DFT (r2SCAN) run on trigonal Al2C4Nb3Ti3 in P3m1, mercury substituting for aluminum (next to 6 Al and 6 Nb), 25% Hg doping finished: average DOS within approximately ±0.4 eV of the Fermi level = 0.355 states/eV per atom
DFT (PBE) run on triclinic ordered Ba0.75Sr0.25MoO4 in P1, neutral oxygen vacancy (site 16 of 16), 24 atoms per supercell, pure elements as reference (remark: doubtful: it includes the strain energy of another functional's geometry) finished: defect formation energy = 5.14 eV
r2SCAN+SOC run on orthorhombic CoPW in Pnma, (001)-oriented surface, 10.1 Å slab finished: WF = 4.34 eV
SevenNet-l3i5 (machine-learned potential) run on trigonal ordered Ge0.75Si0.25 in P3m1, boron substituting for silicon (site 1 of 2), substituted fraction x = 1/8 finished: substitution energy E_sub = 1.22 eV
DFT (PBEsol) run on AlCZr2 MAX phase in P6_3/mmc, (11-20)-oriented surface, 4.9 Å slab finished: WF = 3.62 eV
AM05 run on orthorhombic ordered Ge0.25Si0.75O2 in Cmmm, neutral silicon vacancy (site 2 of 2), cell size N_atoms = 24 (remark: doubtful: the moment doesn't fit the electron count, so bands are partly filled on this k-mesh) finished: net spin magnetic moment per cell = 2.936 μ_B, maximum local spin moment = 0.474 μ_B
DFT (PBEsol) run on Cs2AgInBrCl5 in I4mm (remark: doubtful) finished: static ε_r = 10.5
DFT (PBEsol) run on L12 FeNi3 in Pm-3m finished: V/N = 10.6 Å³/atom; vs lab value: volume = 11.14 Å³/atom (diffraction)
PBE+D3 run on BiSbTe3 in R3m, sheet, 1 layer finished: electron affinity = 4.25 eV
DFT-LDA run on orthorhombic GeTe4Zr in Cmc2_1, (110)-oriented surface, 11.5 Å slab finished: calculated minimum vertical band gap = 0.480 eV
DFT (PBEsol) run on orthorhombic NiSi2Zr in Pmn2_1, (100)-oriented surface, 5.8 Å slab finished: average DOS within approximately ±0.2 eV of the Fermi level = 0.646 states/eV per atom
DFT (PBEsol) run on WMoO6 in P4cc, neutral W vacancy, 32-atom cell, from the pure elements finished: defect formation energy = 18.68 eV
DFT (PBE) run on orthorhombic tantalum pentoxide in Pmmn finished: V/N = 14.1 Å³/atom; vs lab value: Ta2O5 (Pmmm): volume = 12.73 Å³/atom (diffraction)
PBE+D3(BJ) run on monoclinic PtS4Sn in C2/m, sheet, 4L finished: average nearest-neighbor distance ⟨d_NN⟩ = 2.427 Å, z_max − z_min of the atomic positions = 19.09 Å, mean interlayer d-spacing = 5.423 Å
DFT (PBEsol) run on Mg3ZnO4 in C2/m, (010) surface, 6.0 Å film finished: electron affinity = 3.31 eV
HSEsol run on rhombohedral MoSTe in R3m, sheet, 2L finished: calculated band-gap energy = 0.41 eV
MACE-MPA-0 (machine-learned potential) run on orthorhombic AlInO4Zn in Imma finished: elastic-constant Debye temperature T_D = 535.3 K
DFT-LDA run on ScAlO3 in R3c, (11-20) surface, 5.1 Å film finished: valence band maximum below the vacuum level = 6.77 eV
DFT (r2SCAN) run on CaF2-type nickel disilicide, (111)-oriented surface, 9.3 Å slab finished: WF = 4.59 eV; vs lab value: NiSi2 (Fm-3m): work function = 5.03 eV
WC run on monoclinic ordered Ga0.25Al0.75P0.25As0.75 in Cm, (010)-oriented surface, 6.0 Å slab finished: E_surf = 0.86 J/m²
DFT (PBE) run on tetragonal zinc aluminum selenide in I-4 finished: static ε_r = 9.2
r2SCAN+D3(BJ) run on monoclinic Bi3SbTe6 in Pm, sheet, 2L finished: directional harmonic mean hole mass ⟨1/m_h*⟩⁻¹ = 6.337 m₀
DFT (PBEsol) run on stishovite (SiO2) in P42/mnm, (001) surface, 6.7 Å film finished: average nearest-neighbor distance ⟨d_NN⟩ = 1.706 Å, z_max − z_min of the slab's atomic positions = 5.604 Å, closest atom–atom distance = 1.660 Å
DFT (PBE) run on orthorhombic AsCoCuGa in Pmn2_1, (010)-oriented surface, 17.3 Å slab finished: WF = 4.43 eV
DFT (PBE) run on rhombohedral alumina in R3m, neutral aluminum self-interstitial, cell size N_atoms = 35 finished: net spin magnetic moment per cell = 1 μ_B, maximum local spin moment = 0.028 μ_B
DFT (PBEsol) run on Cd4P6ICl in C2 (remark: doubtful: differences from other cells or methods may come from unequal k-meshes, smearings or other settings) finished: ε_∞ (isotropic average) = 9.993, directionally averaged long-wavelength refractive index = 3.161
mBJ run on monoclinic ordered Si2.5Ge0.5N4 in Cc, gallium substituting for silicon (site 2 of 5), substituted fraction x = 1/10 finished: net spin magnetic moment per cell = 1 μ_B, maximum local spin moment = 0.551 μ_B
DFT (r2SCAN) run on open-framework silicon (Si24) in Cmcm, (001)-oriented surface, d_slab = 19.0 Å, hydrogen termination finished: electron affinity = 3.76 eV
PET-MAD-S 1.6 (machine-learned potential) run on orthorhombic PtSi2Zr in Pmn2_1, (100)-oriented surface, 6.1 Å slab finished: E_surf = 1.47 J/m²
SevenNet-l3i5 (machine-learned potential) run on tetragonal CoFe4 in I4/mmm, (001)-oriented surface, 7.1 Å slab finished: E_surf = 3.19 J/m²
rev-vdW-DF2 run on tetragonal CaF2I2Sn in P4mm, sheet, 2L (remark: doubtful) finished: valence band maximum below the vacuum level = 5.38 eV
DFT (PBE) run on trigonal ordered Sc0.5Al0.5N in P3m1, (11-20)-oriented surface, 6.7 Å slab finished: E_surf = 1.40 J/m²